DFT results

formula  space group  case  experimental value  method  remark  result
LaTaON2  P21/c  -  -  HSE  -  clamped-ion dielectric permittivity ε(∞) 7.97; optical index n 2.82; optical birefringence 0.338; sub-gap reflectivity R 0.227; electronic polarizability 11.0 Å³ per formula unit
B1 CsF  -  -  zone-centre LO phonon = 245 cm⁻¹ (rock salt), Debye temperature = 245 K (from measurements near half the Debye temperature)  r²SCAN  -  phonon cutoff frequency 238 cm^-1; highest zone-center longitudinal optical phonon frequency 238 cm^-1; arithmetic mean of the phonon frequencies 105 cm^-1; Debye temperature ΘD based on the mean phonon frequency ⟨ω⟩ 202 K; largest gap in the phonon spectrum 33 cm^-1; zero-point vibrational energy (ZPVE) 19.6 meV/atom
zinc-blende CdSe  F-43m, cubic  -  -  r2SCAN+rVV10 and r2SCAN  signs depend on the cell's orientation  piezoelectric matrix element e14 (stress-charge form) 0.21 C/m2
Ac  Fm-3m  -  -  r²SCAN  -  root-mean-square displacement of Ac along one axis at 0 K 0.042 angstrom
SnZrScC  P6₃mc, hexagonal  -  -  r²SCAN  -  Tc with μ* = 0.10 0.00 K; Tc with μ* = 0.16 0.00 K
TaScMg₂O₆  R3, rhombohedral  -  -  r²SCAN  -  maximum longitudinal piezoelectric modulus e 0.82 C/m2; max. longitudinal piezo coefficient d 4.9 pC/N; largest piezoelectric shear constant d 10.5 pC/N; absolute value of the hydrostatic piezoelectric charge coefficient 0.3 pC/N; maximum longitudinal piezoelectric voltage coefficient g33* 29.8 mV m/N; largest squared thickness coupling factor 1.4 %
NiGe₃P₄  I-42m, tetragonal  at 600 K  -  r²SCAN  -  phonon frequency at 50% of cumulative κ_lat (grain size 100 nm) 91 cm^-1; phonon frequency at 90% of cumulative κ_lat (grain size 100 nm) 151 cm^-1
Sc2SeO6  P321  at 600 K  -  r²SCAN  -  lattice thermal conductivity (kL) 3.1 W/(m K); isotope-pure lattice thermal conductivity (LTC) 3.1 W/(m K); lattice thermal conductivity at a grain size of 100 nm 2.6 W/(m K); lattice thermal diffusivity αL 0.91 mm²/s; volumetric heat capacity at constant volume 3.41 MJ/(m³ K); heat-capacity-weighted anharmonic phonon linewidth as a percentage of frequency 3.4
AgYLa₂S₅  Cmc2₁, orthorhombic  at 300 K  -  r²SCAN  -  median group velocity vg of the heat carriers in the most thermally resistive direction 1.1 km s⁻¹; median heat-carrier lifetime in the least thermally conductive direction 2.1 ps
Au₂P₃  C2/m, monoclinic  CB electrons  -  r2SCAN + SOC  The undoped crystal's own electrons and holes change the coefficient by 10 μV/K or more up to 10¹⁹ per cm³ at 300 K, up to 10²⁰ at 600 K and up to 10²⁰ at 900 K, and the second set's often at heavier doping and lower temperature too. Those values, of which some even have their sign reversed, hang on the overlap, and on giving electrons and holes the same relaxation time. r2SCAN can close a real gap. HSE06 gives these bands no gap  600 K Seebeck coefficient when doped to 1e+18 carriers per cubic centimeter 12 μV K⁻¹; 600 K Seebeck coefficient when doped to 1e+19 carriers per cubic centimeter 7 μV K⁻¹; 600 K Seebeck coefficient when doped to 1e+20 carriers per cubic centimeter -37 μV K⁻¹; 600 K Seebeck coefficient when doped to 1e+21 carriers per cubic centimeter -52 μV K⁻¹
Ti₂Y₂O₇  C2/m, monoclinic  -  Ti2Y2O7 (Fd-3m): formation enthalpy = -3874 kJ/mol (298 K)  r²SCAN  -  ΔEf -3.61 eV per atom
perovskite MnNdO₃  -  -  volume = 11.95 Å³/atom (diffraction)  r2SCAN+U  -  mean atomic volume 12.1 Å³ per atom
KNdTe4  P4/nbm  -  -  r2SCAN+rVV10  4f levels left out  calculated band-gap energy 0.43 eV
Ge₅As₂Te₈  P-3m1, trigonal  -  -  r2SCAN+rVV10  -  mean atomic volume 26.8 Å³ per atom
Ti₃O  P-31c, trigonal  -  -  r²SCAN  -  nearest-neighbour bond length d(Ti–O) 2.11 angstrom
SnYF₇  P2₁/c, monoclinic  free holes  -  r2SCAN + SOC  The holes are so heavy that they may hop rather than move in bands, which the calculation assumes  maximum power factor divided by relaxation time at 300 K 2.1 ×10¹⁰ W/(m K² s); maximum power factor divided by relaxation time at 600 K 2.0 ×10¹⁰ W/(m K² s); maximum power factor divided by relaxation time at 900 K 2.3 ×10¹⁰ W/(m K² s)
CaSrSb  I4/mmm, tetragonal  at 300 K  -  r2SCAN+rVV10  -  a-axis lattice thermal conductivity 5.0 W/(m K); lattice thermal conductivity κl in the b direction 5.0 W/(m K); κ_lat (c axis) 3.0 W/(m K)
BeCd₃S₄  I-42m, tetragonal  -  -  r²SCAN  signs depend on the cell's orientation  linear EO (Pockels) coefficient r41 2.47 pm/V; linear EO (Pockels) coefficient r63 2.43 pm/V
Sm2Sn2O7  Fd-3m  -  -  HSE  -  clamped-ion dielectric permittivity ε(∞) 3.92; optical index n 1.98; optical birefringence 0.000; sub-gap reflectivity R 0.108; electronic polarizability 17.2 Å³ per formula unit
SnSrS₂  P2₁/c, monoclinic  -  -  r2SCAN and r2SCAN+rVV10  -  static dielectric constant ε0 17.6
AuLaBaTe₂Se  Cmcm, orthorhombic  -  -  HSE06 + SOC  -  intrinsic electrical conductivity divided by the relaxation time at 600 K 7.9e-06 ×10¹⁸ per Ω m s; intrinsic electrical conductivity divided by the relaxation time at 900 K 0.0012 ×10¹⁸ per Ω m s
InPSeS3  P1  holes  -  r2SCAN + SOC  -  900 K Seebeck coefficient when doped to 1e+18 carriers per cubic centimeter 712 μV K⁻¹; 900 K Seebeck coefficient when doped to 1e+19 carriers per cubic centimeter 515 μV K⁻¹; 900 K Seebeck coefficient when doped to 1e+20 carriers per cubic centimeter 324 μV K⁻¹; 900 K Seebeck coefficient when doped to 1e+21 carriers per cubic centimeter 166 μV K⁻¹
TiGa₂O₅  C2/c, monoclinic  free holes  -  HSE06 + SOC  -  maximum power factor divided by relaxation time at 300 K 22 ×10¹⁰ W/(m K² s); maximum power factor divided by relaxation time at 600 K 41 ×10¹⁰ W/(m K² s); maximum power factor divided by relaxation time at 900 K 47 ×10¹⁰ W/(m K² s)
CsSiP₂O₇F  P2₁, monoclinic  -  -  r²SCAN  -  maximum effective transverse piezoelectric stress constant of a clamped thin film 0.22 C/m2; maximum harvesting FOM (e31,f)²/(ε_0ε_r) 0.99 GPa